1. ordered Hg₀.₅Zn₀.₅Se (P3m1), cell parameters taken from HgZnS₂: PBEsol computed band gap 0.00 eV
2. Mg₂Ge₂As₃P (C2): LDA energy of mixing from MgGeP2 and MgGeAs2 in the I-42d structure 1.188 meV/atom
3. Mg2Ni3As (R-3m): SevenNet-0 (machine-learned potential) (remark: without LO-TO splitting) highest zone-center phonon frequency 341 cm-1
4. VMoP2 (P-3m1): LAK volume 14.1 Å³/atom
5. Nb3Ni2 (I4/mmm): r2SCAN-L formation energy -0.11 eV/atom
6. W2NbMo (P-1): LDA density of states within about 0.4 eV of the Fermi level 0.466 states/eV per atom
7. SrCa₃Sb₄N₄ (Cm): PET-OMAD-S (machine-learned potential) formation energy -0.62 eV/atom
8. TaNbCu₃Al₃ (P4mm), +3% biaxial strain parallel to (001): r²SCAN strain normal to the (001) plane -3.359 %
9. TiCuAl₅ (P4/mmm): OFR2 density of states within about 0.2 eV of the Fermi level 0.582 states/eV per atom
10. α-Ti (P6₃/mmc): vdW-DF volume 17.9 Å³/atom; vs experiment: volume = 17.64 Å³/atom (diffraction)
11. Ga₃AlP₂Sb₂ (P3m1): MS-PBEl formation energy -0.20 eV/atom
12. SrGa₄S₇ (C2/c): r²SCAN mean electron effective mass 0.33 m_e
13. Y₃InO (Pm3̄m): PET-OMAD-S (machine-learned potential) volume 21.1 Å³/atom
14. MnNi₃ (R3̄m): HSE12 net magnetic moment 1.49 μB/atom; vs experiment: MnNi3 (Cu3Au(L1_2) type, ordered, Pm-3m): saturation moment per atom = 1.1 μB (extrapolated to 0 K, highest reported value)
15. ScIrCoAl (F4̄3m): r2SCAN-L density of states within about 0.2 eV of the Fermi level 0.189 states/eV per atom, mean Fermi velocity 3.182 10⁵ m/s
16. Zr2AuZn (P4/mmm): HSE06 volume 19.1 Å³/atom